Crystal & Space group & Theory & Result & experimental value \\
\hline
MnN (manganese mononitride) & P6₃/mmc & r2SCAN & maximum spin moment within an atomic sphere 3.19 Bohr magnetons; min E(other magnetic orders) − min E(altermagnetic orders) -64 meV per magnetic atom & MnN (theta-MnN, tetragonally distorted NaCl type, I4/mmm): ordered moment = 3.3 μB (for Mn, 300 K, neutron powder diffraction) \\
MnRhCu₂ & P4/mmm & r2SCAN & maximum spin moment within an atomic sphere 3.89 Bohr magnetons & - \\
Mn₂SiS₄ olivine & - & r2SCAN & maximum spin moment within an atomic sphere 4.34 Bohr magnetons; mean spin splitting ⟨ΔE_s⟩ of the filled bands (topmost 1 eV) 0.020 eV; mean spin splitting ⟨ΔE_s⟩ of the empty bands (lowest 1 eV) 0.016 eV; min E(other magnetic orders) − min E(altermagnetic orders) 6.2 meV per magnetic atom & - \\
LiFe(HPO3)2 & I-42d & r²SCAN+U & maximum spin moment within an atomic sphere 4.06 Bohr magnetons; mean spin splitting ⟨ΔE_s⟩ of the filled bands (topmost 1 eV) 0.019 eV; mean spin splitting ⟨ΔE_s⟩ of the empty bands (lowest 1 eV) 0.001 eV; min E(other magnetic orders) − min E(altermagnetic orders) 1.9 meV per magnetic atom & - \\
HfTi3Bi & C2/m & r2SCAN & maximum spin moment within an atomic sphere 0.89 Bohr magnetons & - \\
C₆H₄FeN₃O₄S & P1̄ & r²SCAN+rVV10 & maximum spin moment within an atomic sphere 1.26 Bohr magnetons & - \\
MoMn3N & Pm-3m & r2SCAN & maximum spin moment within an atomic sphere 2.75 Bohr magnetons & - \\
Ta6MnRu5 & Immm & r2SCAN & maximum spin moment within an atomic sphere 1.95 Bohr magnetons & - \\
epsilon-iron(III) oxyhydroxide & - & r²SCAN+U & maximum spin moment within an atomic sphere 3.91 Bohr magnetons; mean spin splitting ⟨ΔE_s⟩ of the filled bands (topmost 1 eV) 0.089 eV; mean spin splitting ⟨ΔE_s⟩ of the empty bands (lowest 1 eV) 0.015 eV; min E(other magnetic orders) − min E(altermagnetic orders) 38 meV per magnetic atom & FeO(OH) (α (goethite), Pnma): ordered moment = 4 μB (for Fe) \\
CsFeCr₂O₈ & C2/m & r²SCAN+U & maximum spin moment within an atomic sphere 3.99 Bohr magnetons & - \\
Li3Cr2O5 & P-1 & r²SCAN+U & maximum spin moment within an atomic sphere 2.34 Bohr magnetons & - \\
MnAs₂Te₄ & C2/m & r²SCAN+rVV10 & maximum spin moment within an atomic sphere 4.34 Bohr magnetons & - \\
CoMnTe2 & P-4m2 & r²SCAN+rVV10 & maximum spin moment within an atomic sphere 3.87 Bohr magnetons & - \\
Ba₂LaOsO₆ & Fm3̄m & r2SCAN & maximum spin moment within an atomic sphere 1.35 Bohr magnetons & - \\
PaBr₂Cl₂ & Cmmm & r²SCAN+rVV10 & maximum spin moment within an atomic sphere 0.83 Bohr magnetons & - \\
K2CaMnBr6 & R-3 & r²SCAN+U+rVV10 & maximum spin moment within an atomic sphere 4.56 Bohr magnetons & - \\
Li₂MgPuS₄ & P2/m & r2SCAN & maximum spin moment within an atomic sphere 3.98 Bohr magnetons & - \\
Rb₂Rh₃S₄ & Fmmm & r2SCAN & maximum spin moment within an atomic sphere 0.71 Bohr magnetons & - \\
K5USe5 & C2/m & r²SCAN+rVV10 & maximum spin moment within an atomic sphere 1.37 Bohr magnetons & - \\
Mg₁₄NiFeO₁₆ & Pmmm & r²SCAN+U & maximum spin moment within an atomic sphere 3.41 Bohr magnetons & - \\
UCuSn & P6₃/mmc & r2SCAN & maximum spin moment within an atomic sphere 2.70 Bohr magnetons; min E(other magnetic orders) − min E(altermagnetic orders) -64 meV per magnetic atom & - \\
RbCr₃O₈ & C2/m & r²SCAN+U & maximum spin moment within an atomic sphere 2.30 Bohr magnetons & - \\
CoMn₂S₄ & Imma & r2SCAN & maximum spin moment within an atomic sphere 3.98 Bohr magnetons; mean spin splitting ⟨ΔE_s⟩ of the filled bands (topmost 1 eV) 0.054 eV; mean spin splitting ⟨ΔE_s⟩ of the empty bands (lowest 1 eV) 0.040 eV; max. current spin polarization P_max 28 %; min E(other magnetic orders) − min E(altermagnetic orders) 8.5 meV per magnetic atom & - \\
NpIr₂Si₂ & P4/nmm & r2SCAN & maximum spin moment within an atomic sphere 3.58 Bohr magnetons & - \\
SrMg₁₄NiO₁₆ & Pmmm & r²SCAN+U & maximum spin moment within an atomic sphere 1.64 Bohr magnetons & - \\
Ca₃La₂Ir₃O₁₄ & C2/m & r2SCAN & maximum spin moment within an atomic sphere 0.94 Bohr magnetons & - \\
MnRhTaO₆ & P4₂nm & r²SCAN+U & maximum spin moment within an atomic sphere 2.63 Bohr magnetons; min E(other magnetic orders) − min E(altermagnetic orders) -6.7 meV per magnetic atom & - \\
Fe2SiS4 & Pnma & r2SCAN & maximum spin moment within an atomic sphere 3.39 Bohr magnetons; mean spin splitting ⟨ΔE_s⟩ of the filled bands (topmost 1 eV) 0.015 eV; mean spin splitting ⟨ΔE_s⟩ of the empty bands (lowest 1 eV) 0.009 eV; min E(other magnetic orders) − min E(altermagnetic orders) 6.0 meV per magnetic atom & - \\
EuCd₂ & Imma & r2SCAN & maximum spin moment within an atomic sphere 6.92 Bohr magnetons & - \\
Ba3Cu2O5 & Immm & r2SCAN & maximum spin moment within an atomic sphere 0.44 Bohr magnetons & - \\
Fe₄Ru₈Ga₃Ge & R3̄m & r2SCAN & maximum spin moment within an atomic sphere 3.14 Bohr magnetons & - \\
Pd(AsF₆)₂ & P1̄ & r²SCAN+rVV10 & maximum spin moment within an atomic sphere 1.47 Bohr magnetons & - \\